Computed values

With DFT-r2SCAN, we obtain for ScSb2O4Cl (P4/mmm) (cell parameters taken from LuSb2O4Cl) a C33 of 85.38 GPa, a C44 of 22.74 GPa, a VRH Poisson's ratio of 0.253, a longitudinal sound velocity vl (polycrystalline) of 5.025 km/s, an isotropic aggregate VS of 2.890 km/s and a ΘD (elastic) of 384.8 K.
With PBEsol+DMFT, we obtain for CrCu2 (I4/mmm) a largest long-lived d-shell local moment in the paramagnetic state of 4.086 μB and a largest instantaneous d-shell magnetic moment of 4.210 μB.
Calculations on PdPt2AsTe (P21/m) with rMS-RPBEl yield a mean atomic volume of 19.0 Å^3/atom.
Calculations on K3AlF6 (I4/m) (cell parameters taken from Rb3AlF6) with DFT-PBEsol yield a computed band gap Eg of 6.01 eV.
Calculations on Co4AgFe (Pmm2) with DFT-PBEsol yield an incompressibility of 191 GPa.
With SevenNet-l3i5 (machine-learned potential), we obtain for MgGa2SnN4 (Pmm2) an enthalpy of formation of -0.38 eV per atom.
With DFT-r2SCAN, we obtain for AgInSe2 (Fd-3m) a ΔE vs. R-3m order of 1.592 meV per atom.
With WC, we obtain for Sc2Mn3Fe (P63/mmc) a density of states N(E) averaged over approximately EF ± 0.4 eV of 1.125 states/eV per atom, a spin polarization around the Fermi energy of 3.04 % and a largest on-site spin moment of 0.947 μB.
With GFN1-xTB (tight binding), we obtain for Sn6Ge5Si (P3m1) (-2.4% biaxial strain parallel to (0001)) a mean atomic volume of 27.6 Å^3/atom.
Calculations on V5Mo4 (P-3m1) (cell parameters taken from Nb5Mo4) with DFT-PBEsol yield a density of states N(E) averaged over approximately EF ± 0.2 eV of 1.162 states/eV per atom.
Calculations on Bi2Te3 (Fmm2) with TASK yield a computed band gap Eg of 1.10 eV. Experiment gives Bi2Te3 (rhombohedral tetradymite, R-3m) a band gap of 0.13 eV (earlier experiments).
With rVV10, we obtain for CHI3 (P63) (under an applied pressure of 8 GPa) an electron effective mass of 0.41 m0.